Calculated properties

- chalcopyrite CuInSe2 (I-42d): WC theoretical HOMO-LUMO gap 0.022 eV
- Br4 Cu1 Ga1 (I-4), tellurium dopant on a bromine site (TeBr), 1 in 20: GGA-PBEsol (remark: doubtful: the result may have an error that comes from the set-up or the analysis) maximum local spin moment 0.280 Bohr magnetons
- Ga3 Mg1 (I4/mmm), lithium dopant on a gallium site (LiGa) (site 1 of 2), 16.7% Li: r²SCAN average DOS within approximately ±0.4 eV of the Fermi level 0.331 states/eV per atom
- ZrTiPd (P4/mmm): OFR2 average DOS within approximately ±0.2 eV of the Fermi level 0.739 states/eV per atom
- Ge1 S2 Se2 Sn1 (Cm), ultrathin sheet, 1 layer: TM (remark: doubtful) average electron effective mass 0.36 m_e
- B1 P2 Ru3 Sc3 (P-62m), copper dopant on a ruthenium site (CuRu), 11.1% Cu: HSE average DOS within approximately ±0.4 eV of the Fermi level 0.219 states/eV per atom
- B2 C1 Rh2 Th1 (I4/mmm), gallium dopant on a boron site (GaB), 1 in 10: r2SCAN+rVV10 (remark: doubtful: it includes the strain energy of another functional's geometry) energy of substitution 1.76 eV
- Nb1 Ta1 (R-3m): r²SCAN cell volume per atom 18.5 A^3/atom
- Al7 Ca1 Ni5 (Imm2), neutral calcium-on-aluminum antisite (CaAl) (next to 5 Al, 2 Ca and 5 Ni), 26-atom cell, from the pure elements: MACE-MPA-0 (machine-learned potential) ΔEf 2.37 eV
- Ga2 Ni1 Sc1 (Cmcm): HSE E_f -0.72 eV per atom
- H1 Hg1 I1 (P1): PBEsol+D3(BJ) theoretical Eg^dir 1.606 eV
- Nb3 Te2 (I4/mmm), ultrathin sheet, 1 layer: vdW-DF3-opt2 average DOS within approximately ±0.2 eV of the Fermi level 0.493 states/eV per atom
- Ca1 Ga2 Ni1 Ru1 (I-4m2), (100)-oriented surface, 8.3 Å film: r²SCAN average DOS within approximately ±0.2 eV of the Fermi level 0.511 states/eV per atom
- H1 Te2 V1 (R3m): r2SCAN+D3(BJ) cell volume per atom 18.5 A^3/atom
- Ba3NF3 (P21/m), Se substituting for N, 1 in 4: optB88-vdW (remark: doubtful: it includes the strain energy of another functional's geometry) energy of substitution -0.58 eV
- La3 P2 (R-3m): r²SCAN cell length a 4.219 angstrom, unit cell dimension c 31.76 angstrom, ρ_calc 4.872 g/cm^3, ⟨dNN⟩ 2.924 angstrom, closest atom–atom distance 2.898 angstrom
- Cu1 Ga4 Pd3 Y2 (P-4m2), neutral palladium vacancy (VPd) (4-fold site), 30-atom cell: r²SCAN average displacement of first-nearest-neighbor atoms away from the defect site -0.403 angstrom, maximum host-atom displacement Δr_max 0.438 angstrom
- O4 Ta1 Y1 (I41md): MACE-MPA-0 (machine-learned potential) E_f -3.34 eV per atom; vs experiment: O4 Ta1 Y1 (M' monoclinic, P2/c): formation enthalpy -2067 kJ/mol (powder, 298 K, oxide melt solution calorimetry with literature oxide enthalpies)
- FeSi (Pm-3m), V substituting for Si, 1 in 16: r2SCAN+SOC (remark: doubtful: the average over energy may be far from the value at the Fermi level itself, and can even change the other way) average DOS within approximately ±0.4 eV of the Fermi level 0.684 states/eV per atom
- Ge3 Se4 (C2/m), (110)-oriented surface, 7.1 Å film: GGA-PBEsol surface energy γ 0.32 J/m^2
- AgInZrTe3 (P21/m), (010) surface, 4.1 Å film: GGA-PBEsol electron affinity χ 4.39 eV
- ikunolite (Bi4S3), neutral sulfur vacancy (VS) (6-fold site), 28-atom cell: rVV10 average DOS within approximately ±0.4 eV of the Fermi level 0.313 states/eV per atom
- Ge3 Mg1 Sr1 (Cmcm): r²SCAN cell volume per atom 23.5 A^3/atom
- N4 Nb3 Zr1 (P-6m2), (11-20)-oriented surface, 7.5 Å film: HSE theoretical energy gap 0.00 eV